We ran PBEsol on ScZr₃N₄ (space group Pm3̄m) and found that its resistivity ρ at 300 K is 10.5 micro-ohm cm. As measured, Zr2CS (P63/mmc) has a resistivity of 176 μΩ cm (211 MAX phase, hexagonal, ceramic, 99.2% dense, 293.15 K, four-probe). When Zr2CS MAX phase (space group P63/mmc) is calculated with PBEsol, the resistivity ρ at 300 K is 13.1 micro-ohm cm. When ScHfTcPt (space group F4̄3m) is calculated with r²SCAN, the resistivity ρ at 300 K is 9.0 micro-ohm cm. When AgAl₄ (space group P3̄m1) is calculated with PBEsol, the resistivity ρ at 300 K is 6.0 micro-ohm cm.